DFT results

Al4 Ca1 Cu1 Ge2 (space group R-3m) was studied in BEEF-vdW, where its volume per atom equals 19.8 Å3/atom.

In experiments on TiPt3 (Pm-3m), the volume is 14.80 Å³/atom (diffraction). L12 TiPt3 was studied in PET-OMAD-S (machine-learned potential), where its volume per atom equals 14.8 Å3/atom.

Within r²SCAN, Hf1 O8 Si1 Sn2 (space group Immm) is found to have a volume per atom of 11.1 Å3/atom.

Within MACE-MPA-0 (machine-learned potential), TiGeO4 (space group I-4m2) is found to have a volume per atom of 11.4 Å3/atom.

Within r²SCAN, I1 O6 Rh1 Sr1 (space group P312) is found to have a volume per atom of 14.1 Å3/atom.

Al3 Hf2 Ti2 (space group P6/mmm) (+1.5% [1-100] uniaxial strain) was studied in SevenNet-l3i5 (machine-learned potential), where its volume per atom equals 18.2 Å3/atom.

Within r²SCAN+rVV10, ZrTaSnS6 (space group Cm) is found to have a volume per atom of 22.0 Å3/atom.

Within r²SCAN+D3(BJ)-ATM, In1 Rh2 V2 (space group I4/mmm) is found to have a volume per atom of 14.6 Å3/atom.

Within PET-OMat-S (machine-learned potential), Cs2 I6 Rb1 Tl3 (space group C2/m) (-2.4% isotropic strain within the (001) plane) is found to have a volume per atom of 50.3 Å3/atom.

Ta5WCo6 (space group Immm) was studied in PBEsol, where its volume per atom equals 13.6 Å3/atom.

When unstrained C (R-3m) is measured, the volume is 8.74 Å³/atom (diffraction). Within rev-vdW-DF2, rhombohedral graphite (C) (space group R-3m) (+1% uniaxial strain along [11-20]) is found to have a volume per atom of 8.8 Å3/atom.

Cu4Ge2Se3S3 (space group Pmm2) (Pmm2 order with 56% unlike pairs) was studied in PET-OMAD-S (machine-learned potential), where its volume per atom equals 19.5 Å3/atom.

In experiments on TiSe2 (P-3m1), the volume is 21.60 Å³/atom (diffraction). TiSe2 (space group P63/mmc) was studied in GFN1-xTB (tight binding) (remark: doubtful: it relaxed to a cell whose proportions differ from the given one's by over 8%), where its volume per atom equals 19.4 Å3/atom.

Within optB88-vdW, ordered CaI1.5Br0.5 (space group P-3m1) is found to have a volume per atom of 35.2 Å3/atom.

Within r²SCAN, Al1 Li1 O6 Pb1 Sn1 (space group R3) is found to have a volume per atom of 11.1 Å3/atom.

Ge1 Ni1 Pd1 Y2 (space group Imm2) was studied in PBEsol, where its volume per atom equals 18.8 Å3/atom.

Within rev-vdW-DF2, Pt2 Sn2 Te10 Ti1 (space group P3m1) is found to have a volume per atom of 28.0 Å3/atom.

Experimentally, unstrained Ni3Sn (Pm-3m) has a volume of 13.03 Å³/atom (diffraction). Within r²SCAN, L12 Ni3Sn (space group Pm-3m) (+2.4% uniaxial strain along [001]) is found to have a volume per atom of 12.7 Å3/atom.

Within MACE-MPA-0 (machine-learned potential), Ni1 O1 Zr3 (space group Cmcm) is found to have a volume per atom of 16.5 Å3/atom.

Cs2UO4 (cesium uranate) (space group I4/mmm) was studied in PBEsol, where its volume per atom equals 20.2 Å3/atom.

Pd7 Ta1 (space group I4/mmm) (-1.5% isotropic strain within the (110) plane) was studied in r²SCAN, where its volume per atom equals 14.9 Å3/atom.

Within r²SCAN, Y3Pt2Au3 (space group P-62m) is found to have a volume per atom of 21.4 Å3/atom.

Within r²SCAN, Ce1 Mg1 P2 Pd2 (space group P-3m1) is found to have a volume per atom of 17.4 Å3/atom.

Al6 Co1 Nb4 Pt1 (space group P-3m1) was studied in PBEsol, where its volume per atom equals 14.9 Å3/atom.